1. LiSrBS3 (Pnma): HSE06 calculated band gap 3.4 eV
2. K$_{2}$O$_{7}$Se$_{2}$ (C2/c, #15): r2SCAN+rVV10 net moment 0.0 μB per atom
3. zinc blende HgTe: r2SCAN+rVV10 elongation of the equilibrium shape 1, flatness of the equilibrium shape 1, share of the equilibrium shape on its main form of face 54 %, mean surface energy of the equilibrium shape 0.251 J/m², formation energy of a 5 nm particle -0.095 eV per atom, sphericity of the equilibrium shape 0.93
4. Ba$_{3}$O$_{26}$Si$_{4}$Ta$_{6}$ (P-62m, #189): HSE06 net moment 0.0 μB per atom
5. Bi$_{2}$O$_{2}$Se (I4/mmm, #139): DD-r2SCANH with spin-orbit coupling excess of the least direct gap over the band gap by DD-r2SCANH 0.84 eV
6. CaCuVO4 (Cmcm): r2SCAN calculated band gap 1.2 eV
7. Hf$_{2}$Ho$_{2}$O$_{7}$ (Fd-3m, #227): HSE06 (remark: 4f levels left out) calculated band gap 4.6 eV
8. CaGa$_{2}$I$_{6}$ (P4$_{2}$/m, #84): r2SCAN+rVV10 density 4.07 g/cm³, cohesive energy 2.83 eV/atom
9. D022 Pt$_{3}$V: r2SCAN largest atomic moment 1.38 μB, magnetisation 0.00 T, size of the spin polarisation at Fermi level 0.00 %, lead of parallel spins over the best other order -23 meV per magnetic atom [expt.: saturation moment per atom = 0.025 μB (4.2 K, high-field magnetization to 150 kOe); Pt3V (phase not stated): ordered moment = 1 μB (for V, 1.7 K, atomically ordered)]
10. SrBiFeTiO6 (R3): r2SCAN net moment 0.0 μB per atom
11. Bi$_{15}$O$_{64}$PdV$_{16}$ (Imm2, #44): r2SCAN calculated band gap 0.9 eV
12. GeMnV$_{6}$ (Pmna, #53), elements: metals: r2SCAN energy of the cheapest swap of two unlike atoms 0.02 eV
13. IrO$_{4}$Rb$_{4}$ (C2/m, #12): r2SCAN energy of formation -1.3 eV per atom
14. LiNbO3-type O$_{3}$SnZn, neutral O vacancy (V$_\text{O}$): r2SCAN change of the net moment by a vacancy 0.00 μB
15. Ga$_{4}$S$_{7}$Sn (Pc, #7): r2SCAN binding energy of a hydrogen-like donor 49.1 meV, orbital radius of a hydrogen-like donor 11.1 Å, static permittivity that screens a point charge 13.1
16. CN$_{3}$Y$_{8}$ (R-3m, #166): r2SCAN+rVV10 net moment 0.0 μB per atom
17. tetragonal BaNi2As2 (I4/mmm): r2SCAN density 6.70 g/cm³, energy above competing phases -7 meV/atom, cohesive energy 4.15 eV/atom, states at Fermi level 0.70 per eV per atom
18. KPbP (P63mc), (11-20) surface: r2SCAN+rVV10 surface energy 0.6 J/m²
19. Cu3BS4 (I-42m): r2SCAN net moment 0.0 μB per atom
20. B$_{16}$CuO$_{48}$Sr$_{7}$Zr$_{8}$ (P1, #1): r2SCAN0 calculated band gap 4.8 eV
21. orthorhombic MnO$_{3}$Y (Pnma, #62): r2SCAN energy of a vacancy of O in a face 4.49 eV
22. Hf$_{4}$OZn$_{2}$(20-1) (C2/m, #12): r2SCAN surface energy 1.6 J/m²
23. CaCu5-type LaNi$_{5}$(20-21): r2SCAN surface energy 1.9 J/m²
24. MoO$_{8}$P$_{2}$Ra (P-1, #2): r2SCAN+U largest atomic moment 1.11 μB, magnetisation 0.00 T, lead of parallel spins over the best other order -3 meV per magnetic atom